RbSrCuC$_{4}$ (R3m)
functional: r2SCAN
formation energy: 0.2 eV per atom

Li$_{47}$N$_{11}$Te$_{7}$ (Cm)
functional: r2SCAN
formation energy: -0.7 eV per atom

Eu(OH)Cl (P3m1)
functional: r²SCAN+rVV10
formation energy: -2.3 eV per atom

anti-Th3P4-type La$_{4}$Sb$_{3}$
functional: r2SCAN
formation energy: -1.3 eV per atom
observed: formation enthalpy -832.1 kJ/mol (300 K, direct-reaction isoperibol calorimetry)

Mg$_{2}$HfNi$_{3}$ (P$\bar{3}$m1)
functional: r2SCAN
formation energy: -0.2 eV per atom

Ra3(O2)F4 (C2/m)
functional: r²SCAN+rVV10
formation energy: -3.4 eV per atom

YCu2As2 (P4/nmm)
functional: r2SCAN
formation energy: -0.6 eV per atom

CsK$_{2}$Cu$_{3}$As$_{2}$ (R$\bar{3}$m)
functional: PBE
formation energy: -0.3 eV per atom

AgC4N3 (C2/c)
functional: r²SCAN+rVV10
formation energy: 0.5 eV per atom

InI (Cmcm)
functional: r2SCAN
formation energy: -0.5 eV per atom
observed: formation enthalpy -27.8 kcal/mol (298 K)

UZr$_{4}$N$_{5}$ (I4/m)
functional: PBE
formation energy: -1.7 eV per atom

Cs3FeO(PO4) (Ama2)
functional: r²SCAN+U
formation energy: -2.1 eV per atom

AlHTe (I$\bar{4}$)
functional: r2SCAN
formation energy: -0.2 eV per atom

NiSe (R3m)
functional: r2SCAN
formation energy: -0.3 eV per atom
observed: NiSe (phase not stated): formation enthalpy -14.7 kcal/mol (precipitated)

CaPtO$_{3}$ (R$\bar{3}$)
functional: r²SCAN+rVV10
formation energy: -1.8 eV per atom

P$_{14}$S$_{6}$ (Cm)
functional: r²SCAN+D4
formation energy: -0.1 eV per atom